## hexagonal SiSe2 in P6322
r²SCAN results
V/N: 34 Å3/atom
measured: SiSe2 (Ibam): volume = 28.28 Å³/atom (diffraction)

## Ga2Al in P4/mmm
MACE-MPA-0 (machine-learned potential) results
V/N: 18 Å3/atom

## titanite-type CaGe2O5 in C2/c, ε_[010] = -1%, uniaxial
PET-OMat-S (machine-learned potential) results
V/N: 12 Å3/atom
measured: unstrained CaGe2O5 (P1): volume = 11.28 Å³/atom (diffraction)

## orthorhombic CoCuAl2 in Cmme
LDA results
V/N: 12 Å3/atom

## tetragonal TaVMoRu in P4mm, biaxially strained by +0.5% in the (100) plane
r2SCAN-L results
V/N: 15 Å3/atom

## orthorhombic MoAu in Pmmn
vdW-DF-cx results
V/N: 16 Å3/atom

## hexagonal MoPd5 in P-62m
EAM (force field) results
V/N: 15 Å3/atom

## tetragonal NaLiMgSe2 in I-4m2
SCAN0 results
V/N: 23 Å3/atom

## Hg5Se2Te3 in R3m
r²SCAN results
V/N: 33 Å3/atom

## rhombohedral ScTl2InCl6 in R3, ε_[1-100] = -3%, uniaxial
MACE-MPA-0 (machine-learned potential) results
V/N: 34 Å3/atom

## CaSc3N in Pm-3m
HSE06 results
V/N: 21 Å3/atom

## Nb7Mo in P4/mmm
r²SCAN results
V/N: 18 Å3/atom

## Cu2Se in Pn-3m
PBEsol results
V/N: 23 Å3/atom
measured: Cu2Se (F-43m): volume = 16.60 Å³/atom (diffraction)

## monoclinic HgAl2Se2 in C2/m
r²SCAN results
V/N: 28 Å3/atom

## full-Heusler Co2MnGa, ε_[111] = +3%, uniaxial
PBEsol results
V/N: 11 Å3/atom

## C49 HfSi2 in Cmcm
r²SCAN results
V/N: 16 Å3/atom
measured: volume = 16.23 Å³/atom (diffraction)

## cubic BAs, biaxially strained by +2% in the (110) plane
GFN1-xTB (tight binding) results
V/N: 13 Å3/atom
measured: unstrained BAs (F-43m): volume = 13.63 Å³/atom (diffraction)

## Zr2NbMoN4 in Pmm2
r²SCAN results
V/N: 11 Å3/atom

## tetragonal LaPtGaN in P4/nmm
HSE03 results
V/N: 18 Å3/atom

## LiC2Se2 in C2/m
PBEsol results
V/N: 20 Å3/atom

## cubic antiperovskite Sr3GeO in Pm-3m
r²SCAN results
V/N: 26 Å3/atom
measured: Sr3GeO (Pnma): volume = 25.73 Å³/atom (diffraction)

## tetragonal Cd2HfZn3 in P4/mmm
r2SCAN+SOC results
V/N: 18 Å3/atom

## tetragonal Mg4CuGa in I422, biaxially strained by +3% in the (100) plane
HSE03 results
V/N: 20 Å3/atom

## trigonal Li2Zn3 in P-3m1
PBEsol results
V/N: 15 Å3/atom

## LuCuGe in P63mc
MS0 results
V/N: 17 Å3/atom

## rhombohedral TiSiC2 in R3m, pressurized to 3 GPa
PBEsol results
V/N: 11 Å3/atom

## rhombohedral LiAuH2 in R-3m
WC results
V/N: 10 Å3/atom

## trigonal MgYAl4 in P-3m1
PBEsol results
V/N: 19 Å3/atom

## orthorhombic ordered Ga0.75Al0.25Sb0.5As0.5 in Amm2
mBEEF results
V/N: 26 Å3/atom

## tetragonal LaSbO4 in I41/a
SevenNet-l3i5+D3(BJ) (machine-learned potential) results
V/N: 14 Å3/atom

## cubic ScWF6 in Fm-3m
r2SCAN+SOC results
V/N: 17 Å3/atom

## tetragonal YBiO2I2 in P4mm
rVV10 results
V/N: 25 Å3/atom